Calculated properties

formula & symmetry & system & method & remark & calculated band gap E$_g$ [eV] & observed \\
\hline
ordered In$_{0.5}$Al$_{0.5}$F$_2$ & Cc & - & hybrid DFT (HSE06) & - & 3.0 & - \\
WFe$_2$Zn & Fm$\bar{3}$m & spin polarisation off & DFT (r2SCAN) & - & 0.0 & - \\
GeMoSe4 & P-3m1 & - & vdW-DF-cx & - & 0.0 & - \\
Pb$_2$ZnO$_3$ & Cmc2$_1$ & - & hybrid DFT (HSE06) & - & 3.6 & - \\
NaCaTi$_2$W$_2$Co$_4$GeAs$_5$ & Pm & - & hybrid DFT (HSE06) & - & 0.8 & - \\
Mg2GeTe4 & I-42m & - & DFT (r2SCAN) & - & 1.2 & - \\
ScSiTe$_3$ & R$\bar{3}$ & - & hybrid DFT (HSE06) & - & 1.3 & - \\
SrCaTa$_3$NbSi$_8$O$_{28}$ & P1 & - & hybrid DFT (HSE06) & - & 5.2 & - \\
CaYIr$_4$ & P$\bar{6}$m2 & - & DFT (r2SCAN) & - & 0.0 & - \\
CsLaS$_2$ & R$\bar{3}$m & - & hybrid DFT (HSE06) & - & 3.3 & - \\
BaPbZrPoO$_6$ & C2/c & - & hybrid DFT (HSE06) & - & 3.2 & - \\
B4 magnesium sulphide & - & - & hybrid DFT (HSE06) & - & 4.6 & - \\
ScGaAs2 & Pna21 & - & DFT (r2SCAN) & - & 0.1 & - \\
K$_3$Na$_3$Sc$_2$In$_4$O$_{12}$ & C2/m & - & hybrid DFT (HSE06) & - & 4.2 & - \\
CuCdAl$_3$Sb$_4$ & P$\bar{4}$3m & - & hybrid DFT (HSE06) & - & 0.0 & - \\
NaPbSnSbO6 & R3 & - & DD-r²SCANH with spin-orbit coupling & - & 2.9 & - \\
Ti$_2$V$_2$O$_9$ & C2/c & - & r²SCAN+U & - & 2.0 & - \\
SnGe2O6 & P42/mnm & - & hybrid DFT (HSE06) & - & 3.3 & - \\
mullite-type Bi$_2$Al$_4$O$_9$ & - & - & hybrid DFT (HSE06) & - & 4.1 & - \\
CaPr$_2$Ni$_2$ & P$\bar{6}$m2 & - & DFT (r2SCAN) & 4f levels left out & 0.0 & - \\
spinel-like lithium cobaltate & - & - & GW (G₀W₀@r²SCAN) & - & 2.9 & - \\
Cs4Al2O4(O2) & P2/m & - & DFT (r2SCAN) & - & 2.3 & - \\
tantalum(V) oxybromide & P4$_2$/m & - & DD-RSH-CAM with spin-orbit coupling & - & 4.8 & - \\
monoclinic calcium gallate & - & - & hybrid DFT (HSE06) & - & 4.7 & - \\
LaGdCuTiO$_6$ & P2$_1$ & - & r²SCAN+U & - & 1.7 & - \\
HgBeSe$_2$ & I$\bar{4}$2d & - & r²SCAN+rVV10 & - & 1.4 & - \\
copper(II) tungstate & P$\bar{1}$ & - & r²SCAN+U & - & 2.4 & CuWO4 (triclinic, wolframite-related, P-1): band gap 2.3 eV (300 K, optical absorption) \\
AlTi$_3$N$_4$ & Pm$\bar{3}$m & - & DFT (r2SCAN) & - & 0.0 & - \\
spinel ZnSc$_2$O$_4$ & - & - & DFT (r2SCAN) & - & 3.7 & - \\
Ti$_2$Nb$_2$W$_3$Si$_4$N$_{13}$ & P3m1 & - & DFT (r2SCAN) & - & 0.0 & - \\
trifluorosulfonium tetrafluoroborate & I222 & - & hybrid DFT (HSE06) & - & 7.9 & - \\
Ac$_2$CuSbSe$_5$ & Pnma & - & r²SCAN+rVV10 & - & 1.0 & - \\